Calculated properties

WZ InP / PBEsol / calculated smallest direct gap 0.408 eV; vs expt.: InP (P63mc): band gap = 1.42 eV (nanostructure, 300 K, photoluminescence)